β-gallium(III) oxide(100) (space group C2/m), 12.1 Å thick layer / PBE+D4 / electron affinity 5.16 eV [lab value: electron affinity 4 eV (single crystal, (100) face, photoemission spectroscopy)]
AlLiSr (space group P6$_3$/mmc) / GGA-PBEsol (remark: doubtful) / density of states within about 0.4 eV of the Fermi level 0.717 states/eV per atom
W4Se7Te (space group P3m1), neutral W vacancy (site 3 of 4), 36-atom cell / PBE+D3(BJ) / mean outward shift of the defect site's first shell of neighbours -0.005 Å / largest shift of a host atom 0.037 Å
PtSTe, sheet / GLLB-SC / mean electron mass 0.96 electron masses
InGaZnO4 (space group R3m), Cd substituting for Ga, 1 in 4 / RPBE (remark: doubtful: it includes the strain energy of another functional's geometry) / substitution energy 3.53 eV
Sn3SeTe2 (space group P-3m1), Br substituting for Se, 1 in 4 / r²SCAN / substitution energy 0.38 eV
B$_2$NP (space group Cm) / GFN1-xTB (tight binding) / volume 8.7 Å³ per atom
Sn3GeO8 (space group Pmmm), neutral Sn vacancy (site 3 of 3), 24-atom cell, from the pure elements / SevenNet-0 (machine-learned potential) / defect formation energy 11.65 eV
C$_2$HfSi (space group R3m), Nb substitutional on Hf, (0001) biaxial strain ε$_∥$ = +2.25% (ordered-cell indexing), 1 of 7 sublattice sites / DFT-LDA / calculated widest gap near the Fermi level 1.239 eV / calculated gap between filled and empty levels 0.000 eV
WZ aluminum arsenide, neutral Al monovacancy, 36-atom supercell, Al-rich conditions / GGA-PBEsol / defect formation energy 3.92 eV
NbO$_4$W (space group Cmmm) / PET-MAD-S 1.6 (machine-learned potential) / shear modulus (Hill average) 107.0 GPa / Young's modulus (Hill average) 281.4 GPa
Hf$_3$Se$_8$Zr (space group P2/m) / GGA-PBE (remark: doubtful: it includes the strain energy of another functional's geometry) / energy of formation -1.33 eV per atom
Al$_8$S$_3$Se$_3$Te$_2$ (space group Cm), freestanding sheet, 1 monolayer / rev-vdW-DF2 (remark: doubtful) / electron affinity 4.00 eV
rock-salt ScN (space group Fm-3m) / GGA-PBEsol / energy of formation -2.07 eV per atom [lab value: formation enthalpy -313.8 kJ/mol (cubic, 298 K)]
GeSi (space group Imm2), C substitutional on Ge, -1.2% biaxial strain in the (110) plane, 1/16 doping / mBJ / calculated widest gap near the Fermi level 0.969 eV / calculated gap between filled and empty levels 0.969 eV [lab value: Si0.5Ge0.5 (alloy, amorphous): optical gap 1.43 eV (film, hydrogenated a-Si,Ge:H, about 50 at.% Ge, magnetron sputtered, Tauc plot)]
COScTa (space group P$\bar{6}$m2), B substitutional on C, substitution level 1/8 / GGA-PBEsol / lattice constant a 3.121 Å / lattice constant c 10.78 Å / mean distance from the doped site to its 6 nearest neighbours 2.221 Å / change in volume per atom 0.837 %
Ni3S4 (space group Fd-3m), neutral S vacancy, 28-atom cell, Ni-rich / GGA-PBE (remark: doubtful: it includes the strain energy of another functional's geometry) / defect formation energy 0.63 eV
Hf2ZrTi2N5 (space group C2/m), Sn substituting for Ti, 1 in 6 / GGA-PBE (remark: doubtful: it includes the strain energy of another functional's geometry) / substitution energy 6.70 eV
Ge3N4 (space group P31c), neutral N vacancy (site 4 of 4), 28-atom cell / GGA-PBE / mean outward shift of the defect site's first shell of neighbours -0.086 Å / largest shift of a host atom 0.087 Å
InAl2N3 (space group P3m1), neutral N vacancy (site 1 of 6), 36-atom cell / PBE0 / calculated widest gap near the Fermi level 2.213 eV / calculated gap between filled and empty levels 0.000 eV
AsIn$_6$P$_5$ (space group C222) / GGA-PBEsol / calculated widest gap near the Fermi level 0.424 eV / calculated gap between filled and empty levels 0.424 eV
GeSi$_3$Sn$_2$ (space group P3m1) / PET-OMAD-S (machine-learned potential) / shear modulus (Hill average) 30.25 GPa / Young's modulus (Hill average) 78.14 GPa / elastic constant C11 108.9 GPa / elastic constant C12 41.91 GPa / elastic constant C13 35.38 GPa / elastic constant C33 119.3 GPa
CuO$_2$Sn, freestanding sheet / BLYP (remark: doubtful) / work function 4.98 eV
AsIn$_2$P (space group P2$_1$3) / GGA-PBE / shear modulus (Hill average) 28.38 GPa / Young's modulus (Hill average) 71.87 GPa / elastic constant C11 89.27 GPa / elastic constant C12 32.31 GPa / elastic constant C44 28.31 GPa
monoclinic hafnia(010), 5.2 Å thick layer / AM05 / electron affinity 1.30 eV [lab value: HfO2 (phase not stated): electron affinity 2.7 eV]
hexagonal close-packed lead(0001), 17.5 Å thick layer / GGA-PBE / work function 3.77 eV [lab value: Pb (phase not stated): work function 4.25 eV (measured in UHV)]
C15 Fe$_2$Hf / SCAN / density of states within about 0.4 eV of the Fermi level 0.498 states/eV per atom / spin polarisation near the Fermi level -10.70 % / largest spin moment on one atom 2.346 μB
indium arsenide, film with its surfaces parallel to the (110) planes, thickness ≈ 9 Å / GGA-PBEsol / lattice constant a 4.304 Å / lattice constant b 6.087 Å / mean distance to the nearest neighbour 2.618 Å / height between the outermost atoms 7.019 Å
GeSiW(100) (space group I4mm), 4.9 Å thick layer / GGA-PBE / density of states within about 0.2 eV of the Fermi level 0.461 states/eV per atom
CaGeSr (space group Pnma) / r²SCAN / calculated band gap 0.72 eV
LaO$_2$Rb(11$\bar{2}$0) (space group R$\bar{3}$m), 3.8 Å thick layer / GGA-PBE / surface energy 0.52 J/m²
GeSi$_2$ (space group I$\bar{4}$m2), neutral Ge monovacancy, 30-atom supercell, Si-rich conditions / GGA-PBE (remark: doubtful: it includes the strain energy of another functional's geometry) / defect formation energy 3.21 eV